{"formula": "cotunnite (lead chloride)", "xc": "DFT-r2SCAN", "unit-cell parameter a [angstrom]": 7.659, "lattice parameter b [angstrom]": 4.549, "lattice constant c [angstrom]": 9.163, "crystal density [g cm⁻³]": 5.786, "mean nearest-neighbor separation [angstrom]": 2.857, "shortest Pb–neighbor distance in the first coordination shell [angstrom]": 2.835, "observed": "a = 7.608, b = 4.525, c = 9.03 Å (on the paper's own axes), density 5.85 g/cm³ (specific gravity)"}
{"formula": "platinum disulfide", "sg": "P-3m1", "case": "biaxial ε∥ = -1%, (0001) plane", "xc": "PET-MAD-S 1.6+D3(BJ) (machine-learned potential)", "remark": "doubtful: it relaxed to a cell whose proportions differ from the given one's by over 8%; without LO-TO splitting", "highest phonon wavenumber at q = 0 (without LO–TO splitting) [cm-1]": 359, "observed": "PtS2 (P-3m1): highest zone-centre phonon 343 cm⁻¹ (film, Raman)"}
{"formula": "RuSi2", "sg": "Fm-3m", "case": "on the lattice of NiSi2", "xc": "AM05", "minimum optical phonon frequency ω_min at the Γ point (imaginary modes negative) [cm-1]": 370.2}
{"formula": "Sr2HfSnO6", "sg": "P4/mmm", "xc": "DFT-PBE", "V/N [A^3/atom]": 14.0}